First-principles data

crystal	space group	case	lab value	theory	remark	result
orthorhombic NiPdPtRu3	Pmm2	-	-	r2SCAN	-	electronic density of states near the Fermi level (within about 0.2 eV) 1.412 states/eV per atom
KGdCo2O6	P4/mmm	-	-	PBEsol	-	electronic density of states near the Fermi level (within about 0.2 eV) 0.701 states/eV per atom; spin polarisation near the Fermi level -56.39 %; maximum spin magnetic moment on a single atom 6.786 μB
rhombohedral NiAgAsCl	R3m	-	-	r2SCAN	-	electronic density of states near the Fermi level (within about 0.2 eV) 0.667 states/eV per atom; mean magnitude of the group velocity on the Fermi surface 2.748 10⁵ m/s
trigonal RePbS2Se2	P3m1	at 3 GPa	-	rev-vdW-DF2	-	electronic density of states near the Fermi level (within about 0.2 eV) 0.889 states/eV per atom
hexagonal close-packed Ni	-	+1.5% biaxial strain in the (0001) plane	unstrained Ni (Fm-3m): ordered moment 0.62 μB (for Ni, neutron scattering)	PBEsol	-	electronic density of states near the Fermi level (within about 0.2 eV) 2.065 states/eV per atom; spin polarisation near the Fermi level -83.32 %; maximum spin magnetic moment on a single atom 0.646 μB; energy relative to the unstrained structure 5.815 meV/atom; ⟨σ∥⟩ (tension positive) 5.785 GPa
tetragonal CuCo2	P4/mmm	-	-	WC	-	electronic density of states near the Fermi level (within about 0.2 eV) 1.351 states/eV per atom; mean magnitude of the group velocity on the Fermi surface 2.547 10⁵ m/s; spin polarisation near the Fermi level -81.05 %; maximum spin magnetic moment on a single atom 1.733 μB
trigonal NiCoFe	P3m1	+1.2% shear strain between [0001] and [1-100]	-	PBEsol	-	electronic density of states near the Fermi level (within about 0.2 eV) 1.234 states/eV per atom; mean magnitude of the group velocity on the Fermi surface 2.435 10⁵ m/s; spin polarisation near the Fermi level -70.11 %; maximum spin magnetic moment on a single atom 2.503 μB
monoclinic TaTiSiGe	Cm	+5.4% shear strain between [001] and [010]	-	r2SCAN	-	electronic density of states near the Fermi level (within about 0.2 eV) 0.450 states/eV per atom; mean magnitude of the group velocity on the Fermi surface 4.668 10⁵ m/s
hexagonal CrZrN2	P-6m2	-	-	PBEsol	doubtful	electronic density of states near the Fermi level (within about 0.2 eV) 0.456 states/eV per atom
Li2MnCoAs2	P-4m2	-	-	revTPSS	doubtful	electronic density of states near the Fermi level (within about 0.2 eV) 0.476 states/eV per atom; spin polarisation near the Fermi level 19.41 %; maximum spin magnetic moment on a single atom 2.903 μB
orthorhombic WZr2Ge6	C222	+1.5% shear strain between [100] and [010]	-	PBEsol	-	electronic density of states near the Fermi level (within about 0.2 eV) 0.272 states/eV per atom; energy relative to the unstrained structure 1.212 meV/atom; shear stress σs 1.615 GPa
monoclinic SnIn5	C2/m	+1.5% biaxial strain in the (010) plane	-	LAK	-	electronic density of states near the Fermi level (within about 0.2 eV) 0.467 states/eV per atom
trigonal InAgNi	P3m1	-	-	PBE	-	electronic density of states near the Fermi level (within about 0.2 eV) 0.490 states/eV per atom
hexagonal Ir3LaSi2	P6/mmm	-	-	vdW-DF	-	electronic density of states near the Fermi level (within about 0.2 eV) 0.259 states/eV per atom
monoclinic Bi2Sn6AuNi	C2	-2.25% biaxial strain in the (010) plane	-	PBEsol	-	electronic density of states near the Fermi level (within about 0.2 eV) 0.446 states/eV per atom; ⟨σ∥⟩ (tension positive) -2.812 GPa
orthorhombic PbMgO2I2	Pmm2	-	-	r2SCAN+rVV10	-	electronic density of states near the Fermi level (within about 0.2 eV) 0.444 states/eV per atom